Simulation summary

Zr6CuAu2(133) (space group Fmmm); DFT (r2SCAN); work function 3.88 eV
Rh3Sn (space group Pm-3m), (111) surface; DFT (r2SCAN); work function 4.69 eV
TbZr2Ru3 (space group P4/mmm), (102) surface; DFT (r2SCAN); work function 3.68 eV
ReFeP (space group Pnma), (210) surface, no spin; DFT (r2SCAN); work function 4.74 eV
TaFeRu2 (space group Fm-3m), (111) surface; DFT (r2SCAN); work function 4.22 eV
Hf2Zr7N10(0001) (space group R-3m); DFT (r2SCAN); work function 5.94 eV
Gd2B5(111) (space group P21/c); DFT (r2SCAN); work function 2.64 eV
KIrTe3(201) (space group P21/m); r2SCAN+rVV10; work function 4.23 eV
YSi4(0001) (space group P-3m1); DFT (r2SCAN); work function 5.47 eV
manganese distannide(111) (space group I4/mcm); DFT (r2SCAN); work function 4.15 eV
Li2Zr3Ta2C4N2 (space group P-3m1), (0001) surface; DFT (r2SCAN); work function 2.93 eV
Zr5Hg4C4 (space group P-3m1), (0001) surface; DFT (r2SCAN); work function 4.31 eV
ordered RhIn0.5Al0.5(001) (space group P4/mmm); r2SCAN+rVV10; work function 3.95 eV
MoS3 (space group P21/m), (001) surface; r2SCAN+rVV10; work function 4.73 eV
Ca2N (space group R-3m), (0001) surface; r2SCAN+rVV10; work function 3.60 eV; vs experimental value: Ca2N (R-3m): work function 3.5 eV (photoemission)
CsW3Te3(21-30) (space group P63/m); r2SCAN+rVV10; work function 3.24 eV
Ba2Ag2O5(110) (space group P42/m); DFT (r2SCAN); work function 3.32 eV
Mo3Zn(210) (space group Pm-3n); DFT (r2SCAN); work function 4.44 eV
La3NBr3(100) (space group I4132); r2SCAN+rVV10; work function 2.19 eV
CsSrRu4As4(001) (space group P4/mmm); DFT (PBEsol); work function 1.13 eV
Ca6NiAu5(113) (space group P4/mmm), non-spin-polarized; DFT (r2SCAN); work function 2.81 eV
Mg2NiRhAs2(110) (space group P-4m2), non-spin-polarized; DFT (r2SCAN); work function 3.50 eV
LaIr3B2(11-21) (space group P6/mmm); r2SCAN+rVV10; work function 4.02 eV
Ba6RuPo2(331) (space group Fm-3m); r2SCAN+rVV10; work function 2.40 eV
Ba2ScInSnO3(102) (space group P4/nmm); DFT (r2SCAN); work function 2.23 eV
dihafnium nitride(10-17) (space group R-3m); DFT (r2SCAN); work function 3.71 eV
PtZn3(116) (space group I4/mmm); DFT (r2SCAN); work function 4.49 eV
Zr2W3Si(0001) (space group P63/mmc); DFT (r2SCAN); work function 3.65 eV
Cu2IrO5 (space group C2/c), (100) surface; DFT (r2SCAN); work function 6.06 eV
CsPd2Rh2O8(100) (space group P42/m); DFT (r2SCAN); work function 5.07 eV
Ba2RuTaO6(210) (space group Fm-3m); DFT (r2SCAN); work function 2.84 eV
HfZn2Al(211) (space group P4/mmm); DFT (r2SCAN); work function 4.00 eV